According to DFT-LDA, VCoSi (F-43m) has a V/N of 12.6 A^3/atom. In the lab, VCoSi (Pnma) shows a volume of 12.23 Å³/atom (293 K, diffraction).

At the PET-OMat-S (machine-learned potential) level, Ge3 O8 Si1 (Cmmm) (+1.5% biaxial strain in the (100) plane) shows a V/N of 9.5 A^3/atom.

At the MACE-MPA-0 (machine-learned potential) level, Sr2HfPbO6 (P4/mmm) shows a V/N of 14.9 A^3/atom.

At the GGA-PBE level, Sr2ZrPbO6 (P4/mmm) shows a V/N of 15.0 A^3/atom.

According to GGA-PBE, WC-type NbN (P-6m2) has a V/N of 11.1 A^3/atom. When it is measured, the volume is 10.44 Å³/atom (diffraction).

According to MACE-MPA-0 (machine-learned potential), Li2 Nb1 O6 Ta1 (C2/c) has a V/N of 12.6 A^3/atom.

According to SCAN, YAgO3 (P63cm) (at 16 GPa) has a V/N of 12.5 A^3/atom.

At the PET-OMat-S (machine-learned potential) level, CuS (P42/mmc) shows a V/N of 18.1 A^3/atom. Measurements on CuS (P63/mmc) find a volume of 16.82 Å³/atom (55 K, diffraction).

At the PBE+D3(BJ) level, Mg1 O6 Sn2 Zn1 (R3) (+2.4% biaxial strain in the (0001) plane) shows a V/N of 12.1 A^3/atom.

According to r²SCAN, CuAu-type InGaP2 has a V/N of 22.9 A^3/atom.

At the PBE+D3 level, SnCN2H5Cl3 (Amm2) shows a V/N of 16.4 A^3/atom.

According to MACE-MPA-0 (machine-learned potential), In1 Sn1 Te2 (P4/mmm) (-0.5% biaxial strain in the (001) plane) has a V/N of 31.8 A^3/atom.